First-principles data

| crystal | symmetry | case | measured | method | average volume per atom [A^3/atom] |
|---|---|---|---|---|---|
| AgAuO | Cmme | - | - | PBEsol | 17.1 |
| MgTiS3 | P1 | - | - | MACE-MPA-0 (machine-learned potential) | 20.2 |
| CsGe3O9V | #188 | - | - | PBE+U | 15.8 |
| Al2O6PbSr | #123 | at 2 GPa | - | r²SCAN | 10.6 |
| rhombohedral BaO3Ti | - | at 4 GPa | BaO3Ti (R3m) at ambient pressure: volume 12.83 Å³/atom (diffraction) | PW91 | 12.9 |
| GaPd12V3 | #187 | - | - | PBE | 14.8 |
| 1T-PtSe2 | P-3m1 | - | volume 20.18 Å³/atom (diffraction) | LDA | 19.3 |
| GaP | #194 | - | GaP (F-43m): volume 20.24 Å³/atom (diffraction) | PBE | 17.3 |
| Al2N7Sc5 | #166 | -2% uniaxial strain along [0001] | - | PBE | 10.5 |
| CGaGeTa | #156 | -1% biaxial strain in the (0001) plane | - | PBE | 17.3 |
| GeO4Si | #4 | +1% uniaxial strain along [100] | - | r²SCAN | 15.6 |
| BCa3N3 | #123 | - | volume 14.78 Å³/atom (diffraction) | PBEsol | 14.3 |
| O4VW | #65 | -2% biaxial strain in the (001) plane | - | PBE | 10.3 |
| AlCu | #166 | +2.4% biaxial strain in the (10-10) plane | unstrained AlCu (C2/m): volume 14.03 Å³/atom (diffraction) | EAM (force field) | 13.3 |
| Cd3Pd | #221 | +1.5% uniaxial strain along [001] | - | PET-OMAD-S (machine-learned potential) | 18.1 |
| Al4AsGaP4 | #160 | at 2 GPa | - | r²SCAN | 20.5 |
| Cu2La | #191 | - | volume 20.76 Å³/atom (diffraction) | PBEsol | 19.8 |
| CdMg2Se8Zn5 | #160 | -3% biaxial strain in the (0001) plane | - | PBE | 24.2 |
| MgSSnTe | #123 | at 0.5 GPa | - | PET-OMat-S (machine-learned potential) | 25.8 |
| AsGaInP | #6 | +1.5% biaxial strain in the (100) plane | - | PET-OMat-S (machine-learned potential) | 25.6 |
| BiAsSeTe2 | R3m | - | - | PET-MAD-S 1.6+D3(BJ) (machine-learned potential) | 29.6 |
| NiV2O6 | C2/m | - | NiV2O6 (P-1): volume 10.88 Å³/atom (diffraction) | PBEsol | 12.3 |
| BiO9Sr4V2 | #8 | - | - | PBE+U | 14.4 |
| perovskite RbMnF3 | Pm-3m | - | - | PBE | 15.9 |
| CFe3NiY | #191 | - | - | PBE | 12.4 |
| Rb2Fe2Ta4O13 | C2/m | - | - | PBE+U | 14.9 |
| Al2LaO6Y | #121 | -0.8% biaxial strain in the (001) plane | - | MACE-MPA-0 (machine-learned potential) | 10.7 |
| CuNi | #187 | - | - | PBE | 11.4 |
| SiGe3 | P-6m2 | - | - | PBEsol | 22.0 |
| Ba2Cu3LuO6 | #123 | +0.8% uniaxial strain along [001] | unstrained Ba2Cu3LuO6 (P4/mmm): volume 14.55 Å³/atom (diffraction) | PW91 | 15.2 |
| As4Ba3Sn2 | #14 | +2.4% uniaxial strain along [001] | unstrained As4Ba3Sn2 (P21/c): volume 32.65 Å³/atom (diffraction) | PET-MAD-S 1.6+D3(BJ) (machine-learned potential) | 33.1 |
| B2NP | #8 | - | - | SevenNet-0+D3(BJ) (machine-learned potential) | 9.2 |